First-principles data

calcite-type ScBO3 (R-3c) was studied in PET-MAD-S 1.6 (machine-learned potential), where its mean lattice thermal conductivity at 300 K equals 15.97 W/(m K), its lattice thermal conductivity across the c axis at 300 K equals 15.70 W/(m K), its lattice thermal conductivity along the c axis at 300 K equals 16.50 W/(m K) and its mean lattice thermal conductivity at 300 K with a single isotope of each element equals 16.13 W/(m K). In experiments on it, the thermal conductivity is 23 W/(m K) (along c, 300 K, absolute steady-state longitudinal heat flow).